Fe9Co7 intermetallic (Pm-3m)
functional: r²SCAN
formation energy: -0.2 eV per atom

PdGa2 intermetallic (Fm-3m)
functional: HSE06
calculated bandgap energy: 0.0 eV

bismuth indium oxide (BiInO3) (Pna2_1)
functional: AMSET (on r²SCAN's bands)
μe in the photovoltaic cell: 6.7 cm²/Vs
μp in the cell: 2.4 cm²/Vs

NaMgBO3 (C2/c)
functional: r²SCAN
volume per atom: 10 Å^3/atom
experiment: volume 10.02 Å³/atom (295 K, diffraction)

wolframite-type ScTaO4
functional: r²SCANh
calculated bandgap energy: 5.6 eV

Fe4CoAl2 intermetallic (R-3m)
functional: r²SCAN
magnetic moment per atom: 1.5 μB/atom

Sc3S4 (Cmmm)
functional: r²SCAN
volume per atom: 20 Å^3/atom

Pb4TiO6 (Cc)
functional: r²SCAN+rVV10
B0: 36 GPa

Mn4Al11 intermetallic (P-1), (1 0 -1) surface plane
functional: r²SCAN
surface energy per unit area: 1.4 J/m^2

ScMn6Sn6 intermetallic (P6/mmm)
functional: r²SCAN
formation energy: -0.2 eV per atom

Ta5Mo6Fe intermetallic (Immm)
functional: r²SCAN
magnetic moment per atom: 0.1 μB/atom

wolframite-type MnMoO4 (P2/c)
functional: r²SCAN
largest site-resolved magnetic moment: 3.96 μB
μ_0M_s: 0.00 T
magnetic energy difference ΔE = E_other − EFM (lowest-energy other order): -35 meV per magnetic atom